| crystal | space group | system | theory | remark | result | measured |
|---|---|---|---|---|---|---|
| corundum-type Ti2O3 | R-3c, #167 | point defect Ir(Ti), on 1 of 16 sublattice sites | PBEsol | - | density of states within about 0.4 eV of the Fermi level 0.578 states/eV per atom | - |
| rhombohedral CsLaTe2(11-20) | R3m, #160 | 4.7-Å-thick slab | r2SCAN | - | ionization energy 5.00 eV | - |
| monoclinic Si2C3 | Cm, #8 | point defect F(C) (site 6 of 6), on 1 of 30 sublattice sites | r2SCAN | - | computed widest gap near the Fermi level 0.489 eV; computed gap between filled and empty levels 0.489 eV | - |
| IrCuS3 | C2/m | - | SevenNet-l3i5 (machine-learned potential) | - | shear modulus (Hill average) 24.52 GPa; Young's modulus (Hill average) 68.93 GPa; highest zone-centre vibration of the computed cell 434.7 cm⁻¹; Poisson's ratio (Hill average) 0.405; longitudinal speed of sound in a polycrystal 4.704 km/s; transverse speed of sound in a polycrystal 1.876 km/s | - |
| Zr4PtAg | P4/mmm | (101) surface, 9.5 Å film | r2SCAN | - | density of states within about 0.2 eV of the Fermi level 0.798 states/eV per atom | - |
| monoclinic AlB7N4P4 | Cm, #8 | - | OFR2 | - | density of states within about 0.4 eV of the Fermi level 0.072 states/eV per atom | - |
| tetragonal Hf2FeIr2CuGa2 | P-4m2, #115 | point defect Zr(Hf), 25% Zr substitution | rVV10 | - | density of states within about 0.4 eV of the Fermi level 0.459 states/eV per atom; spin polarisation near the Fermi level 27.59 % | - |
| monoclinic ordered Sn0.8Ge0.2S0.8Se1.2 | Cm, #8 | 2D sheet, 1-layer-thick film | LDA | - | electron affinity 5.70 eV | - |
| tetragonal BaHAt | P4/nmm, #129 | neutral point defect V(Ba), 24-atom cell, μi = μi(pure element) | PBEsol | - | formation energy 6.34 eV | - |
| cubic ordered MgZn0.75Cd0.25LaIn | P-43m, #215 | - | PBEsol | - | volume 24.1 Å³/atom | - |
| monoclinic ordered CdS0.2Te0.6Se0.2 | Cm, #8 | - | PBEsol | - | density of states within about 0.4 eV of the Fermi level 0.283 states/eV per atom | - |
| tetragonal CaAu6Si2 | P4/mmm, #123 | point defect Cu(Au) (14-fold site), on 1 of 24 sublattice sites | PET-MAD-S 1.6 (machine-learned potential) | - | substitution energy 0.26 eV | - |
| Rb3ErP2O8 | P-3m1 | - | PBEsol | - | lattice constant a 5.685 Å; lattice constant c 7.987 Å | - |
| monoclinic MgMnBi2S4Cl2 | C2/m, #12 | neutral point defect Cl(i), 30-atom simulation cell | LDA | not the ground state | net spin moment of the cell 14 μB; largest spin moment on one atom 4.589 μB | - |
| trigonal Pd2Au7 | P-31m, #162 | - | HSE06 | - | computed band gap 0.00 eV | - |
| cubic HfPdCuIn | F-43m, #216 | point defect Mn(Pd), on 1 of 8 sublattice sites | MACE-MPA-0 (machine-learned potential) | - | substitution energy 1.78 eV | - |
| rhombohedral Sb3AsAg4Se8 | R-3m, #166 | - | HSE06 | doubtful: it includes the strain energy of another functional's geometry | energy of mixing from SbAgSe2 and AsAgSe2 in the R-3m structure 9.277 meV/atom | - |
| hexagonal Ni2Si(10-10) | P-62m, #189 | 16.6-Å-thick slab | MACE-MPA-0 (machine-learned potential) | - | surface energy 2.28 J/m2 | - |
| trigonal ZrNb2CN2(10-10) | P-3m1, #164 | 5.5-Å-thick slab | r2SCAN+SOC | doubtful: it includes the strain energy of another functional's geometry | surface energy 2.43 J/m2 | - |
| perovskite BaSnO3 | - | - | r2SCAN | - | volume 14.1 Å³/atom | volume = 13.87 Å³/atom (diffraction) |
| KScO2 | P63/mmc | (11-20) surface, 4.8 Å film | LDA | doubtful: it includes the strain energy of another functional's geometry | surface energy 1.37 J/m2 | - |
| orthorhombic Zr2PtSi2 | Immm, #71 | - | r2SCAN-L | - | computed band gap 0.00 eV | - |
| tetragonal NbAgIn2 | P4/mmm, #123 | point defect Mg(Ag), on 1 of 8 sublattice sites | r2SCAN | - | lattice constant a 4.372 Å; lattice constant c 4.066 Å; mean distance from the doped site to its 12 nearest neighbours 3.032 Å; change in volume per atom 0.423 % | - |
| tetragonal Ti2CoGa(110) | P4/mmm, #123 | 3.9-Å-thick slab | r2SCAN | - | density of states within about 0.2 eV of the Fermi level 0.889 states/eV per atom | - |